DFT results

compound  space group  case  expt.  method  remark  result
ordered InSe0.5S0.5  R3m, #160  -  -  PBE+D3(BJ)  -  E_form -0.54 eV/atom
ordered HgS0.5Se0.5  P-4m2, #115  uniaxial [001] strain of +1%  -  DFT (PBE)  -  volume 28.9 A^3/atom
rocksalt LaSb  Fm-3m, #225  at 0.5 gigapascals  LaSb (Fm-3m) at ambient pressure: volume 34.17 Å³/atom (diffraction)  DFT (PBE)  -  volume 34.8 A^3/atom
In2Te5  I4/m, #87  -  In2Te5 (C2/c): volume 35.19 Å³/atom (diffraction)  DFT (PBEsol)  -  volume 33.2 A^3/atom
Ti2IrPtSi4  Pm  +0.75% shear strain between [010] and [100]  -  r²SCAN+D3(BJ)-ATM  -  N(E) within ~0.2 eV of EF 0.404 states/eV per atom
In3GaO6  R3  -1.2% biaxial strain in the (0001) plane  -  HSEsol  -  calculated Eg^dir 2.751 eV
LiNO2  Imm2, #44  -  -  DFT (PBEsol)  -  volume 10.1 A^3/atom
GeSi2  I-4m2, #119  -  -  Tersoff (force field)  -  volume 20.8 A^3/atom
4H-Ge  P63/mmc  +1.8% shear strain between [1-100] and [11-20]  -  GFN1-xTB (tight binding)  -  ΔE vs. the undeformed cell 0.792 meV atom⁻¹; tangential stress 0.562 GPa
Pb2SbTaO6  Amm2, #38  -  -  DFT (PBEsol)  -  E_form -1.74 eV/atom
Ba2SnTiO6  Fm-3m, #225  -2% (001) biaxial strain  -  DFT (PBE)  -  ΔE vs. the undeformed cell 11.07 meV atom⁻¹; average in-plane stress (σxx + σyy)/2 (tensile > 0) -6.454 GPa
Ti4CN3  Pm-3m  at 7.5 GPa  -  GFN1-xTB (tight binding)  -  longitudinal wave speed cL in a polycrystal 8.901 km s⁻¹; aggregate shear-wave velocity VS 4.758 km s⁻¹; ΘD (elastic) 757.8 K
CoPtNi4Cu2  P3m1, #156  at 2.5 gigapascals  -  DFT (PBEsol)  -  unit-cell parameter a 2.540 Å; cell parameter along the c axis 32.49 Å; volumetric mass density 11.27 g/cm3; average nearest-neighbor distance 2.447 Å; minimum distance from Ni to its nearest neighbors 2.398 Å; longest center-to-vertex distance in the Ni coordination polyhedron 2.644 Å
ordered AlSe0.5S0.5  -  isolated sheet  -  DFT (r2SCAN)  -  E_form -0.92 eV/atom
SrIn2P2  P63/mmc  -1.5% uniaxial strain along [0001]  -  DFT (PBEsol)  -  ΔE vs. the undeformed cell 1.676 meV atom⁻¹; tension-positive uniaxial stress -1.357 GPa
TiCo2Be  Fm-3m, #225  -  -  DFT (r2SCAN)  doubtful  N(E) within ~0.2 eV of EF 0.106 states/eV per atom
RhCu2Al3  Fmm2, #42  -  -  DFT (PBE)  -  N(E) within ~0.2 eV of EF 0.390 states/eV per atom
Pt2Si  P6_3/mmc, #194  at 20 gigapascals  Pt2Si (I4/mmm) at ambient pressure: density 16.268 g/cm³ (X-ray)  DFT (r2SCAN)  -  volumetric mass density 16.97 g/cm3; mean first-shell distance ⟨R⟩ for the Pt site 2.719 Å
chair graphane (CH)  -  [11-20]–[1-100] shear strain: +1.5%  -  PBE+D3(BJ)  -  calculated band gap 3.68 eV
Mn3Ni3SbP2  P-6  -  -  DFT (r2SCAN)  doubtful: it includes the strain energy of another functional's geometry  E_form -0.41 eV/atom
WMoN2  P63/mmc  -  -  DFT (PBE)  without LO-TO splitting  highest phonon wavenumber at q = 0 (without LO–TO splitting) 558 1/cm
wurtzite GaN  -  -  highest zone-centre phonon 692 cm⁻¹ (300 K, inelastic x-ray scattering)  DFT (PBE)  without LO-TO splitting  highest phonon wavenumber at q = 0 (without LO–TO splitting) 653 1/cm
Sc5AlN6  C2/m  -2% biaxial strain in the (001) plane  -  DFT (PBE)  -  ΔE vs. the undeformed cell 13.95 meV atom⁻¹; average in-plane stress (σxx + σyy)/2 (tensile > 0) -10.16 GPa
PdCd3  Pm-3m  -  -  DFT (PBE)  -  polycrystalline Poisson's ratio ν (Hill average) 0.369; longitudinal wave speed cL in a polycrystal 3.433 km s⁻¹; aggregate shear-wave velocity VS 1.564 km s⁻¹; ΘD (elastic) 195.5 K
FeCoB2  Pmn2_1, #31  +0.75% (010) biaxial strain  -  DFT (PBEsol)  -  longest center-to-vertex distance in the Co coordination polyhedron 2.110 Å; (010) out-of-plane strain -0.908 %
pyrite-type PdSe2  -  (110) plane strained biaxially by +1.5%, remaining dimensions unchanged  -  DFT (r2SCAN)  -  average nearest-neighbor distance 2.475 Å; minimum distance from Pd to its nearest neighbors 2.630 Å; longest center-to-vertex distance in the Pd coordination polyhedron 2.661 Å
C15 TaV2  -  uniaxial [001] strain of +1%  unstrained TaV2 (Fd-3m): volume 15.29 Å³/atom (diffraction)  MACE-MPA-0 (machine-learned potential)  -  volume 15.2 A^3/atom
half-Heusler YNiBi  F-43m  +3% biaxial strain in the (001) plane  -  r²SCAN+rVV10  -  minimum optical phonon frequency ω_min at the Γ point (imaginary modes negative) 131.4 1/cm
cubic perovskite SrZrO3  -  -  -  DFT (r2SCAN)  without LO-TO splitting  highest phonon wavenumber at q = 0 (without LO–TO splitting) 565 1/cm
ordered ZnS0.5Te0.5  P3m1, #156  uniaxial [1-100] strain of -1.5%  -  DFT (PBEsol)  -  ΔE vs. the undeformed cell 1.519 meV atom⁻¹; tension-positive uniaxial stress -1.110 GPa
2H-GaAs  -  +1.2% (0001) biaxial strain  GaAs (P63mc): highest zone-centre phonon 267 cm⁻¹ (nanostructure, Raman scattering at room temperature)  Tersoff (force field)  without LO-TO splitting  highest phonon wavenumber at q = 0 (without LO–TO splitting) 344 1/cm
rocksalt SnSb  -  uniaxial [111] strain of +2%  -  DFT (PBE)  -  ΔE vs. the undeformed cell 1.056 meV atom⁻¹